DFT results

r2SCAN run on Hf2NbIn (P4/mmm) finished: states at Fermi level with spin-orbit coupling = 0.83 per eV per atom
r2SCAN run on LaNbMnGe2 (I-4m2) finished: field gradient Vzz (La) = -5.91 ×10²¹ V/m², field gradient's asymmetry (La) = 0.00, quadrupole coupling size (La) = 29.4 MHz, highest NQR line (La) = 6.31 MHz, field gradient Vzz (Nb) = -2.51 ×10²¹ V/m², field gradient's asymmetry (Nb) = 0.00
r2SCAN+U run on NiCo2O4 (Imma) finished: shear modulus = 78.1 GPa, Young's modulus = 209 GPa, Poisson ratio = 0.34, density = 6.10 g/cm³, hydrostatic bulk modulus = 206 GPa, universal anisotropy index = 0.79 [measured: NiCo2O4 (spinel, Fd-3m): density 5.99 g/cm³ (powder, theoretical (X-ray) density)]
r2SCAN run on Ca4AuZn (P4/mmm) finished: states at Fermi level with spin-orbit coupling = 0.70 per eV per atom
r2SCAN run on Ba3O2(AsO4) (Cmc21) finished: electrons per atom (filled shells, Ba 5p) = 5.9, band centre from the valence band top (filled shells, Ba 5p) = -10.59 eV, electrons per atom (filled shells, As 4s) = 0.5, band centre from the valence band top (filled shells, As 4s) = -8.20 eV, electrons per atom (filled shells, As 4p) = 1.2, band centre from the valence band top (filled shells, As 4p) = -4.81 eV
r2SCAN run on Ba4Sr2Ca3 (C2/m) finished: bulk modulus = 11 GPa
r2SCAN run on Y2ZnO4 (Fd-3m) finished: electrons per atom (filled shells, Y 4d) = 1.2, band centre from the valence band top (filled shells, Y 4d) = -1.86 eV, electrons per atom (filled shells, Zn 3d) = 10, band centre from the valence band top (filled shells, Zn 3d) = -4.16 eV, electrons per atom (filled shells, O 2p) = 5.0, band centre from the valence band top (filled shells, O 2p) = -1.35 eV
HSE06 run on Y2NiPdO6 (P2_1/c) finished: sizes of the largest moments within atomic spheres (Ni) = 1.66 μB
HSE06 run on MgZnO2 (Pna2_1) finished: calculated band gap = 3.9 eV [measured: MgZnO2 (alloy, P63mc): band gap 4.5 eV (film)]
r2SCAN run on Ti5Fe4Zn (P4/mmm) finished: calculated band gap = 0.0 eV
r2SCAN run on SrSbF7 (P-1) finished: electron effective mass = 0.96 m_e
r2SCAN+rVV10 run on AgAuCl4 (C2/c) finished: electron mass within layers = 1.4 m_e, electron density of states mass = 1.4 m_e, effective density of conduction states at 300 K = 4.3e+19 per cm³, distance to the next conduction band = 0.31 eV, hole mass = 1.8 m_e, hole mass within layers = 1.4 m_e
r2SCAN run on Y5RuIr2 (Pbam) finished: mean Bader basin volume (Y) = 16.8 Å³, mean Bader basin volume (Ru) = 34.8 Å³, mean Bader basin volume (Ir) = 35.7 Å³
r2SCAN+rVV10 run on LaEuI4 (C2/c) finished: energy above hull = 0.0 meV/atom, cohesive energy = 3.83 eV/atom, density = 5.79 g/cm³
HSE06 run on MgCrO(PO4) (C2/c) finished: sizes of the largest moments within atomic spheres (Cr) = 2.32 μB
r2SCAN+U run on Cu2InIrO6 (C2/c) finished: quadrupole coupling size (In) = 184 MHz, highest NQR line (In) = 30.6 MHz